DFT results

[DFT-LDA] B2NP (Pmm2): m_h* (harmonic average over directions) = 0.491 mₑ
[GGA-PBE] SnGeO4 (P21/c), -0.5% biaxial strain in the (001) plane: maximum distance from Ge to its first-shell neighbors = 1.975 angstrom, strain perpendicular to the (001) plane = 0.357 %
[DFT-LDA] Cu11Ag3Co2 (P3m1): cell length a = 2.580 angstrom, lattice parameter c = 33.17 angstrom, ρ_calc = 9.903 g/cm3, mean NN distance = 2.497 angstrom
[BLYP] Ga2Al5As7 (C2), C2 order with 43% unlike pairs (remark: doubtful: it includes the strain energy of another functional's geometry): total energy minus that of the C2 configuration in which 48% of pairs are unlike = -0.214 meV atom⁻¹
[GGA-PBEsol] NiHf6Sb2 (P-62m), -0.5% (0001) biaxial strain: cell length a = 7.584 angstrom, lattice parameter c = 3.590 angstrom, ρ_calc = 12.75 g/cm3, mean NN distance = 2.767 angstrom, minimum distance from Ni to its nearest neighbors = 2.557 angstrom, maximum distance from Ni to its first-shell neighbors = 2.557 angstrom [experiment: unstrained NiHf6Sb2 (P-62m): a = 7.656, c = 3.621 Å (single crystal, single-crystal X-ray diffraction)]
[GGA-PBE] B2 nickel monoaluminide (Pm-3m): elastic stiffness constant C44 = 117.8 GPa [experiment: C44 112.1 GPa (single crystal)]
[DFT-LDA] Ti3HfSi4 (Pmmm): DOS within ~0.2 eV of E_F = 0.532 states/eV per atom
[DFT-LDA] Hg-1223 (Cu3Ca2Ba2HgO8): formation energy from the elements = -2.10 eV per atom
[PET-OMat-S (machine-learned potential)] NbTaO5 (C2/m): volume = 14.3 Å³/atom
[MACE-MPA-0 (machine-learned potential)] Sn3MoS8 (R-3m): incompressibility = 34 GPa
[rev-vdW-DF2] In4C2Sn (R3m), +3% (0001) biaxial strain: cell length a = 3.698 angstrom, lattice parameter c = 40.24 angstrom, ρ_calc = 6.294 g/cm3, mean NN distance = 2.529 angstrom, minimum distance from Sn to its nearest neighbors = 2.918 angstrom, maximum distance from Sn to its first-shell neighbors = 2.918 angstrom
[GGA-PBE] AlSc6YN8 (C2/m), -0.8% uniaxial deformation along [001]: cell length a = 10.12 angstrom, b = 4.574 angstrom, lattice parameter c = 8.907 angstrom, ρ_calc = 4.460 g/cm3, mean NN distance = 2.175 angstrom, minimum distance from Sc to its nearest neighbors = 2.161 angstrom
[WC] MoHfCN (P3m1), +1.5% (0001) biaxial strain: volume = 11.1 Å³/atom
[GFN1-xTB (tight binding)] Mo2WTaSe8 (P-6m2), (11-20) biaxial strain, ε_∥ = -1.5%, ε_⊥ = 0: DOS within ~0.4 eV of E_F = 0.285 states/eV per atom
[GGA-PBE] Al2CS (R3m), +0.5% uniaxial strain along [1-100]: volume = 15.8 Å³/atom
[GGA-PBE] SrSeS (Cc): volume = 27.9 Å³/atom